Computed values

Within DFT-HSE06, trigonal RhSn4 (P3_121, no. 152) (biaxial ε∥ = -1%, (11-20) plane) is found to have a density of states N(E) averaged over approximately EF ± 0.4 eV of 0.239 states/eV per atom, an E_strain of 2.314 meV atom⁻¹ and a mean in-plane stress (negative in compression) of -1.569 GPa.
Within r2SCAN+D3(BJ), rhombohedral SiCl3 (R-3, no. 148) (-2.4% biaxial (0001) strain at constant perpendicular cell length) (remark: doubtful) is found to have a mh* (harmonic average over directions) of 2.355 m_e.
rhombohedral Mg4P2ClI (R-3m, no. 166) was studied in DFT-r2SCAN, where its computed minimum direct band gap equals 2.229 eV.
Within DFT-r2SCAN, tetragonal NaAuC2 (P4/mmm, no. 123) (biaxial ε∥ = +2%, (001) plane) is found to have an E_strain of 2.433 meV atom⁻¹ and a mean in-plane stress (negative in compression) of 1.027 GPa.
orthorhombic Na2PbI4 (Imma, no. 74) (Imma-ordered, unlike-pair fraction 62%) was studied in B1WC (remark: doubtful: it includes the strain energy of another functional's geometry), where its energy relative to the Cmmm ordering equals 57.27 meV atom⁻¹.
Within SevenNet-0+D3(BJ) (machine-learned potential), trigonal NaAlS2 (P-3m1, no. 164) (remark: without LO-TO splitting) is found to have a highest Γ-point phonon frequency of 447 cm^-1.
Within WC, LaCoAs2 (P4/nmm) (on the lattice of LaCoSb2) is found to have a density of states N(E) averaged over approximately EF ± 0.2 eV of 0.589 states/eV per atom, a spin polarization near the Fermi level of 1.52 % and a maximum spin magnetic moment on a single atom of 1.006 μ_B.
Within BEEF-vdW, monoclinic Cr3Al4In4 (Cm, no. 8) (remark: not the ground state) is found to have a computed E_gap of 0.00 eV.
Within vdW-DF-C09, monoclinic Ba4Au2O (P2_1/m, no. 11) is found to have a computed E_gap of 0.00 eV.
Within DFT (LDA), Hg3Sn2Se2Te3 (C2/m) is found to have a density of states N(E) averaged over approximately EF ± 0.2 eV of 0.299 states/eV per atom.
In experiments on unstrained SiO2 (P42/mnm), the optical gap is 8.75 eV (single crystal, 290 K, optical absorption threshold). coesite (SiO2) (C2/c) (+1.6% biaxial strain in the (010) plane) was studied in GW (G0W0@r2SCAN), where its computed minimum direct band gap equals 8.968 eV.
Within DFT-HSE06, rhombohedral Pb2SnHg2Se5 (R3m, no. 160) (remark: doubtful: it includes the strain energy of another functional's geometry) is found to have a heat of formation of -0.36 eV per atom.